InAl$_2$Te$_3$ (C2/m); HSE06+D3; mean atomic volume: 31.0 Å^3/atom
Pr$_3$Nd$_2$Pt$_2$Bi (Pna2$_1$); r2SCAN; mean atomic volume: 29.6 Å^3/atom
Y$_3$Sb$_5$O$_{12}$ (I-43m); r2SCAN; mean atomic volume: 15.7 Å^3/atom
Tb$_6$ThSe$_8$ (Cmcm); r2SCAN; mean atomic volume: 25.1 Å^3/atom
Y2PtSi6 (Cmce); r2SCAN; mean atomic volume: 18.2 Å^3/atom
karrooite (magnesium dititanate); r2SCANh; mean atomic volume: 11.2 Å^3/atom [expt.: volume = 11.37 Å³/atom (diffraction)]
Fe$_2$NiGa (F-43m); r2SCAN; mean atomic volume: 11.7 Å^3/atom [expt.: Fe2NiGa (Fm-3m): volume = 12.07 Å³/atom (diffraction)]
TlBi$_2$Te$_4$ (R-3m); r2SCAN+rVV10; mean atomic volume: 33.9 Å^3/atom